Computed values

compound & space group & case & measured & theory & remark & result \\
\hline
rhombohedral HgZn5Te6 & #146 & Li substitutional on Zn (site 1 of 3), sublattice concentration 1/10 & - & TM & - & calculated widest gap near the Fermi level 1.126 eV; calculated gap between filled and empty levels 0.000 eV \\
GaAl3As4 & R3m & Sn substituting for Al (site 4 of 6), 1 in 18 & undoped Ga0.25Al0.75As (alloy, F-43m): band gap 2.0 eV (300 K, indirect, Schottky barrier photoresponse) & r2SCAN & - & calculated widest gap near the Fermi level 1.203 eV; calculated gap between filled and empty levels 0.000 eV \\
orthorhombic Sr2ZnO3 & #71 & - & - & N12 & - & calculated widest gap near the Fermi level 1.287 eV; calculated gap between filled and empty levels 1.287 eV \\
rhombohedral Mg2GaAl3O8 & #160 & neutral Mg on the Al site, 56-atom simulation cell & - & r2SCAN+D3(BJ)-ATM & doubtful: the cell isn't fully relaxed & calculated widest gap near the Fermi level 4.416 eV; calculated gap between filled and empty levels 0.000 eV \\
hexagonal LiNbO2 & #194 & Mn substitutional on Li, with 12.5% manganese & - & r2SCANh & - & calculated widest gap near the Fermi level 1.926 eV; calculated gap between filled and empty levels 0.000 eV; net spin moment of the cell 4 μB; largest spin moment on one atom 4.313 μB \\
monoclinic Cs2U2O7 & #12 & - & - & optB88-vdW+U & - & calculated widest gap near the Fermi level 2.638 eV; calculated gap between filled and empty levels 2.638 eV \\
orthorhombic MnAlF5 & #63 & Ge substitutional on Al, sublattice concentration 1/6 & - & RS-DDH & doubtful: the run may have ended in a false, metastable or unconverged electronic or spin state & calculated widest gap near the Fermi level 4.126 eV; calculated gap between filled and empty levels 4.126 eV; net spin moment of the cell 29 μB \\
chalcopyrite AgInTe2 & - & - & band gap 0.96 eV & LMBJ & - & calculated widest gap near the Fermi level 0.922 eV; calculated gap between filled and empty levels 0.922 eV \\
SiC & - & freestanding sheet & - & HISS & - & calculated widest gap near the Fermi level 3.742 eV; calculated gap between filled and empty levels 3.742 eV \\
tetragonal Cs3MnI5 & #140 & Ra substitutional on Cs (10-fold site), sublattice concentration 1/12 & - & r2SCAN & - & calculated widest gap near the Fermi level 3.177 eV; calculated gap between filled and empty levels 0.000 eV \\
monoclinic FeSeS & #14 & neutral Se on the S site, 24-atom simulation cell & - & DD-RSH-CAM & - & calculated widest gap near the Fermi level 2.280 eV; calculated gap between filled and empty levels 2.280 eV \\
orthorhombic CsO & #64 & - & - & DD-RSH-CAM & - & calculated widest gap near the Fermi level 5.073 eV; calculated gap between filled and empty levels 5.073 eV \\